* NbAl5 (R-3c): MACE-MPA-0 (machine-learned potential) cell volume per atom 15.9 Å³ per atom
* Ge3SnTi2O9 (P4/mmm): DFT-PBEsol cell volume per atom 12.1 Å³ per atom
* CsRbSr2I6 (P4/mmm), at 2 GPa: DFT-PBEsol cell volume per atom 45.7 Å³ per atom
* NiPS3 (C2/m), +1% uniaxial strain along [100]: MACE-MPA-0+D3(BJ) (machine-learned potential) cell volume per atom 18.1 Å³ per atom
* L12 AuCu3 (Pm-3m): EAM (force field) cell volume per atom 13.2 Å³ per atom [experiment: volume 13.08 Å³/atom (diffraction)]
* AgFeP (P-62m): PET-OMat-S (machine-learned potential) cell volume per atom 15.0 Å³ per atom
* TiMoS2Se2 (P3m1), +0.5% uniaxial strain along [11-20]: GFN1-xTB (tight binding) (remark: doubtful: it relaxed to a cell whose proportions differ from the given one's by over 8%) cell volume per atom 18.7 Å³ per atom
* Co2NiFe (I4/mmm): PET-OMat-S (machine-learned potential) cell volume per atom 11.1 Å³ per atom